DFT results

compound & space group & case & functional & calculated energy gap [eV] & experiment \\
\hline
trigonal Y$_3$AsTe$_2$ & P$\bar{3}$m1, trigonal & +1.5% biaxial strain in the (0001) plane, other dimensions held & r²SCAN & 0.0 & - \\
tetragonal CuCd$_2$AlSe$_4$ & I$\bar{4}$2m, tetragonal & - & HSE & 1.8 & - \\
monoclinic Sr$_2$Sb$_2$O$_2$S$_3$ & C2/m, monoclinic & -1.2% biaxial strain in the (001) plane & DD-RSH-CAM & 1.8 & unstrained Sr2Sb2O2S3 (P21/c): band gap = 2.44 eV (powder, diffuse reflectance) \\
Al3BN4 & P-43m & - & GGA-PBEsol & 3.2 & - \\
tetragonal CaPd$_2$PSb & I4mm, tetragonal & - & HISS & 0.0 & - \\
AuCd5 & P-62m & - & r²SCAN & 0.0 & - \\
InGa3P3Sb & P3m1 & at 1 GPa & PBE0 & 1.0 & - \\
monoclinic ordered Rb$_{0.25}$K$_{0.25}$Na$_{0.5}$Mg$_{0.25}$Zn$_{0.75}$P & Cm, monoclinic & - & r2SCAN+D4 & 1.2 & - \\